MgZnSe2 (Pmn21, No. 31) was studied in GGA-PBEsol, where its transverse speed of sound in a polycrystal equals 1.963 km/s and its elastic Debye temperature equals 222.9 K.
Fe3Co4Ge2 (P-3m1, No. 164) was studied in r²SCAN, where its net magnetic moment equals 1.60 μB per atom.
Within GGA-PBEsol, La2Ni3Ge (P-6m2, No. 187) (remark: without LO-TO splitting) is found to have a highest zone-center phonon frequency of 250 cm⁻¹.
Sn3GeS2Se6 (P3m1) (+1.6% biaxial strain in the (0001) plane) was studied in r²SCAN+D3(BJ), where its lowest optical phonon at the zone centre (negative if imaginary) equals 16.24 cm⁻¹.
Within r²SCAN+SOC, NaRuF6 (R-3) (+1% biaxial strain in the (0001) plane) is found to have a largest spin moment on one atom of 2.182 μB and a largest orbital moment on one atom, in size of 0.032 μB.
Cd2In3AlO8 (R-3m) was studied in PBE0, where its calculated smallest direct gap equals 3.420 eV.
Within MEAM (force field), Mn3Fe5 (R32, No. 155) is found to have a volume of 12.2 Å³ per atom.
Experimentally, TiNi3 (P63/mmc) has a volume of 11.67 Å³/atom (diffraction). Within vdW-DF3-opt2, TiNi3 (Fmmm, No. 69) is found to have a volume of 11.5 Å³ per atom.
Ga5P2As3 (C2, No. 5) was studied in r²SCAN, where its lowest optical phonon at the zone centre (negative if imaginary) equals 100.9 cm⁻¹.
Within GGA-PBEsol, Ti2TaVGe2 (P-4m2) (on the lattice of Ti2ZrVGe2) is found to have a lowest optical phonon at the zone centre (negative if imaginary) of 108.4 cm⁻¹.
Within HSE, VGe2 (I4/mmm) is found to have a density of states within about 0.2 eV of the Fermi level of 0.327 states/eV per atom and a mean Fermi velocity of 6.345 10⁵ m/s.
Within SevenNet-0 (machine-learned potential), ScNbO4 (Pnc2, No. 30) is found to have a bulk modulus of 150 GPa.
CsHgInCl6 (P312, No. 149) was studied in r²SCAN+D4, where its volume equals 34.0 Å³ per atom.
Ti5Co (P4/mmm, No. 123) was studied in PET-OMat-S (machine-learned potential), where its formation energy equals -0.12 eV per atom.
Within GGA-PBEsol, Pt2Cu5Ni (I4/mmm, No. 139) is found to have a formation energy of -0.10 eV per atom.
Within HSE, CsAuMgTe2 (Cmme, No. 67) is found to have a calculated smallest direct gap of 3.184 eV.
Measurements on C2HgN2 (I-42d) at ambient pressure find a highest zone-centre phonon of 2194 cm⁻¹ (infrared spectroscopy). C2HgN2 (I-42d, No. 122) (under 1.5 GPa) was studied in r²SCAN+D3(BJ) (remark: without LO-TO splitting), where its highest zone-center phonon frequency equals 2274 cm⁻¹.
MgAgSeSO6 (Cm, No. 8) was studied in GGA-PBEsol (remark: doubtful: the cell and its end members may not have kept one structure), where its energy of mixing from MgAgSe2O6 and MgAgS2O6 in the C2/m structure equals 33.88 meV/atom.
full-Heusler MnRh2Sb (Fm-3m, No. 225) was studied in TM, where its volume equals 15.1 Å³ per atom.
NbNiSn (F-43m, No. 216) (under 1.5 GPa) was studied in HSE12s, where its calculated band gap equals 0.00 eV.
Within DFT-LDA, Pb2AuI7 (P-1, No. 2) (remark: doubtful) is found to have a mean electron effective mass of 0.62 electron masses.
Zn3CdTe4 (Amm2) was studied in SOGGA11, where its highest zone-centre vibration of the computed cell equals 196.3 cm⁻¹ and its energy of mixing from ZnTe and CdTe in the P42/mnm structure equals 12.21 meV/atom.
Within MS2, NaScTe2 (P-3m1, No. 164) is found to have a volume of 28.9 Å³ per atom.
Within HSE, Na2Mg2Si2O7 (P-31m, No. 162) is found to have a formation energy of -2.66 eV per atom.